Simulation summary

When ZrTaNbN3 in C2/c is calculated with GGA-PBE, the formation energy is -1.23 eV per atom. When frankdicksonite (BaF2) (ε_biax = -1% in the (110) plane) is calculated with GGA-PBE, the lowest optical phonon at the zone centre (negative if imaginary) is 170.4 cm⁻¹ and the mean electronic relative permittivity is 2.327. Experiment gives unstrained BaF2 (Fm-3m) an electronic permittivity of 2.18. We ran TPSS on Ti3HfSi4 in Pmmm and found that its density of states within about 0.2 eV of the Fermi level is 0.543 states/eV per atom. When ZrScPb2 in Pmma (on the lattice of ZrTiPb2) is calculated with LDA, the calculated band gap is 0.00 eV. When rhombohedral In4PAsSb2 in R3m (ε_biax = +2% in the (0001) plane) is calculated with SevenNet-0 (machine-learned potential), the volume is 32.9 Å³ per atom. When KSrI3 in Pm-3m (at 1.5 GPa) is calculated with PBE+D3(BJ), the calculated smallest direct gap is 3.483 eV. When monoclinic Hf3NbS8 in P2/m (uniaxial strain ∥ [010]: +1.5%) is calculated with r2SCAN+D3(BJ), the longest distance from Hf to its first shell of neighbours is 2.542 Å and the mean transverse strain is -0.268 %. We ran GGA-PBEsol on cubic ordered Mo0.25W0.75 in Fm-3m (ε_biax = -1% in the (001) plane) and found that its volume is 15.4 Å³ per atom. We ran GGA-PBE on CoZnTe2 in R3m (-3% uniaxial strain along [1-100]) and found that its density of states within about 0.2 eV of the Fermi level is 0.485 states/eV per atom, its mean Fermi velocity is 3.864 10⁵ m/s, its spin polarisation near the Fermi level is -5.66 % and its largest spin moment on one atom is 1.693 μB. When VSn2S6 in P-3m1 (-1.5% uniaxial strain along [0001]) is calculated with r2SCAN+rVV10, the magnetic moment is 0.11 μB per atom. When tetragonal ordered HgS0.75Te0.25 in I-42m (ε_biax = +2.4% in the (001) plane) is calculated with Stillinger-Weber (force field), the energy relative to the unstrained cell is 6.435 meV/atom and the mean in-plane stress, positive in tension is 1.561 GPa. When HfZr2CN2 in P3m1 is calculated with GGA-PBE, the density of states within about 0.2 eV of the Fermi level is 0.291 states/eV per atom. When hexagonal GaAs in P6_3mc (in the unit cell of GaP) is calculated with GGA-PBEsol (remark: without LO-TO splitting), the highest zone-center phonon is 303 cm⁻¹. When GaAs (P63mc) is measured, the highest zone-centre phonon is 267 cm⁻¹ (nanostructure, Raman scattering at room temperature). We ran HSE on HfAsI in P3m1 (+1% biaxial strain in the (0001) plane) and found that its calculated smallest direct gap is 2.622 eV. When Hf3ZrO8 in P-42m is calculated with GGA-PBE, the volume is 11.2 Å³ per atom. When tetragonal Ca4NSbBr2 in I-4m2 (at 2 GPa) is calculated with GGA-PBEsol, the lattice constant a is 5.726 Å, the lattice constant c is 12.09 Å, the density is 3.820 g/cm³, the mean distance to the nearest neighbour is 2.661 Å, the shortest distance from Br to its first shell of neighbours is 2.863 Å and the longest distance from Br to its first shell of neighbours is 3.071 Å. When wurtzite InSb is calculated with AM05 (remark: doubtful), the shear modulus (Hill average) is 19.35 GPa, the Young's modulus (Hill average) is 50.23 GPa, the elastic constant C11 is 69.27 GPa, the elastic constant C12 is 33.15 GPa, the elastic constant C13 is 21.63 GPa and the elastic constant C33 is 81.57 GPa. In experiments on InSb (F-43m), the shear modulus is 22.1 GPa (isotropic average of measured elastic constants). In experiments on InSb (zincblende, F-43m), the Young's modulus is 61.9 GPa (isotropic polycrystal average). We ran SevenNet-l3i5 (machine-learned potential) on PbSi2CGe2 in Imm2 and found that its shear modulus (Hill average) is 21.86 GPa, its Young's modulus (Hill average) is 58.79 GPa, its Poisson's ratio (Hill average) is 0.345, its longitudinal speed of sound in a polycrystal is 4.033 km/s, its transverse speed of sound in a polycrystal is 1.963 km/s and its elastic Debye temperature is 239.8 K. We ran LDA on MgRuP2 in R3m and found that its formation energy is -0.03 eV per atom. We ran PBE0@PBE on monoclinic CdAl4O7 in C2/c (uniaxial strain ∥ [100]: -1.2%) and found that its calculated smallest direct gap is 5.626 eV. When trigonal In2GaAs3 in P3m1 is calculated with LDA, the density is 5.646 g/cm³, the mean distance to the nearest neighbour is 2.520 Å, the lattice constant a is 4.169 Å, the lattice constant c is 10.24 Å and the mean distance from the As site to its 4 nearest neighbours is 2.557 Å. When rhombohedral Zr2Rh4AlSb in R-3m (+2% (0001) biaxial strain, out-of-plane dimension fixed) is calculated with MACE-MPA-0 (machine-learned potential), the energy relative to the unstrained cell is 15.76 meV/atom and the mean in-plane stress, positive in tension is 7.089 GPa. We ran GGA-PBE on hexagonal GdH3O3 (ε_biax = -1% in the (0001) plane) and found that its volume is 9.1 Å³ per atom. Experiment gives unstrained GdH3O3 (P63/m) a volume of 9.00 Å³/atom (diffraction). When monoclinic Hf3CN2 in C2/m (C2/m site ordering, fraction of unlike pairs = 39%) is calculated with SCAN (remark: doubtful: it includes the strain energy of another functional's geometry), the formation energy is -1.73 eV per atom.